Simulation summary

crystal; symmetry; system; lab value; functional; result
silver bromide; #225; lattice fixed to that of AgCl; unstrained AgBr (Fm-3m): electron mass = 0.287 m_e; WC; mean electron effective mass 0.18 m_e
low cristobalite (silica); -; -; SiO2 (amorphous): electron mass = 0.5 m_e (film, tunnelling effective mass, thermally grown thin oxide, Fowler-Nordheim tunnelling); PBE; mean electron effective mass 0.57 m_e
Au1 Cu2 Ni1 Sn2; #107; -; -; PET-OMat-S (machine-learned potential); lowest optical phonon at the zone centre (negative if imaginary) 63.02 cm⁻¹
cubic zinc telluride; -; -; band gap = 2.26 eV; PBE0; calculated smallest direct gap 2.612 eV